rVV10 run on CeSn3 in Pm-3m finished: average volume per atom = 27 Å3/atom; vs experimental value: volume 26.14 Å³/atom (diffraction)
revPBE run on B2 RhAl in Pm-3m finished: average volume per atom = 14 Å3/atom
r2SCANh run on (NH₄)₆Sb₄(SO₄)₃F₁₂ in P3, #143 finished: average volume per atom = 10 Å3/atom
revPBE+D3 run on NaCl-type CaSe finished: zone-center TO phonon frequency = 192 cm^-1; vs experimental value: zone-centre TO phonon 168 cm⁻¹
AM05 run on Ta2NiS5 in Cmcm (remark: it relaxed far from the starting structure) finished: average volume per atom = 33 Å3/atom
optB86b-vdW run on C14 TiCr₂ finished: elastic stiffness constant C33 = 301 GPa, elastic stiffness constant C44 = 55.6 GPa, elastic stiffness constant C66 = 87.8 GPa
r2SCANh run on gamma-Ni finished: K0 = 214 GPa; vs experimental value: bulk modulus 177 GPa (fcc)
HSE06+D3 run on beta-CdP₂ finished: static dielectric constant ε0 = 10